DFT results

PBE0 gives AlB2-type B2V [P6/mmm, no. 191] a bulk modulus K of 317 GPa. As measured, it has a bulk modulus of 262 GPa (high-pressure X-ray diffraction).
r2SCAN+rVV10 gives strontium hexaferrite (Fe12O19Sr) (remark: the highest polar mode's) a Γ-point TO mode frequency of 672 cm⁻¹.
DFT-LDA predicts that rhombohedral AlLaO3 [R-3c, no. 167] has an a of 5.302 Å and a unit cell dimension c of 12.935 Å. In experiments on it, a = 5.36, c = 13.086 Å (diffraction).
B3LYP gives Ca3O9Si2Zr [P21/c, no. 14] a volume of 13 A^3/atom. Measurements on Ca3O9Si2Zr (P21/c) find a volume of 13.05 Å³/atom (diffraction).
HSE06+D3 predicts that arcanite (K2O4S) (remark: the highest of several in any direction) has an ω_LO(q → 0) of 1230 cm⁻¹.
r2SCAN0 predicts that K3Ta2AsSe11 [Cc] has a volume of 29 A^3/atom. In experiments on it, the volume is 27.78 Å³/atom (diffraction).
HSEsol gives NdAlGe [I41md] a formation energy from the elements of -0.8 eV atom⁻¹.
r2SCANh gives rock salt BaS a theoretical band gap E_g of 3.1 eV. Measurements on it find a band gap of 3.78 eV.
r2SCAN+rVV10 gives cerussite (CO3Pb) a volume of 13 A^3/atom. When it is measured, the volume is 13.50 Å³/atom (diffraction).
BEEF-vdW gives Fe2O4Si [Pnma, no. 62] (remark: in its own antiferromagnetic order) a magnetization M of 0.0 μ_B/atom.
r²SCAN gives CuSiO3·H2O [R-3, no. 148] an isotropic Young's modulus of 115 GPa, a c11 of 161 GPa, a c12 of 75.4 GPa, a c13 of 63.1 GPa, a c33 of 174 GPa and a c66 of 42.8 GPa.
DD-RSH-CAM with spin-orbit coupling gives tetragonal InTe2Tl [I4/mcm, no. 140] (r2SCAN+rVV10 optimized structure) a theoretical band gap E_g of 0.8 eV. Measurements on InTe2Tl (I4/mcm) find a band gap of 0.86 eV (indirect).
optB86b-vdW gives Nb3Au [Pm-3n] an a of 5.204 Å. As measured, it has a = 5.203 Å (A15, arc-melted, annealed 1 week at 1400 C).
GGA-PBEsol predicts that monoclinic Bi2O3 has a longitudinal sound velocity of 3.38 km s⁻¹, a transverse acoustic velocity of 1.84 km s⁻¹ and a Θ_D of 238 K. As measured, Bi2O3 (P21/c) has a Debye temperature of 316 K (α).
r²SCAN predicts that La2MgTiO6 [P21/c] has a total (electronic + ionic) dielectric constant of 32. In the lab, La2MgTiO6 (P21/c) shows a static permittivity of 27.6 (powder, microwave resonator).
revPBE predicts that jadarite (B3HLiNaO8Si) has a G_iso of 33.3 GPa, an isotropic Young's modulus of 80.9 GPa, a Poisson's ratio (polycrystalline average) of 0.214, a c11 of 113 GPa, a c12 of 20.1 GPa and a c13 of 8.1 GPa.
HSE06+D3 predicts that PtAs2 [Pa-3] has a c33 of 384 GPa, a c44 of 90.5 GPa and a c66 of 90.5 GPa.
B3LYP predicts that AlVTe2O8 [P21/c] (on the r2SCAN+rVV10 structure) has a theoretical lowest direct bandgap of 4.29 eV. Experimentally, it has a band gap of 2.9 eV (UV-vis diffuse reflectance).
optB86b-vdW gives D022 TaAl3 [I4/mmm] a formation energy from the elements of -0.3 eV atom⁻¹. Experiment gives it a formation enthalpy of -26.1 kcal/mol (298 K).
G₀W₀@r2SCAN, plus r2SCAN's shift by spin-orbit coupling gives BrSSb [Pnma, no. 62] (r2SCAN+rVV10 optimized structure) a theoretical band gap E_g of 2.6 eV. When BrSSb (Pnma) is measured, the band gap is 2.2 eV (single crystal, photoconductivity spectrum).
B3LYP gives cubic Cl3CsSn an a of 5.696 Å. When it is measured, a = 5.589 Å (powder XRD).
PBE+D3 predicts that Ag2O4W [Pnn2, no. 34] has a theoretical band gap E_g of 1.3 eV. Experiment gives Ag2O4W (Pnn2) an optical gap of 3.22 eV (at an unstated temperature, on a commercial sample).
PET-OMat (a learned potential that was trained on PBE), at its own relaxed structure and not DFT's predicts that orthorhombic CaH2 has a formation energy from the elements of -0.6 eV atom⁻¹. In experiments on it, the formation enthalpy is -186.3 kJ/mol (298 K).
HSE06+D3 gives Ni3Sn-type Mg0.75Cd0.25 an a of 6.136 Å and a unit cell dimension c of 4.979 Å. When Mg0.75Cd0.25 (P63/mmc) is measured, a = 6.31 Å (hP8).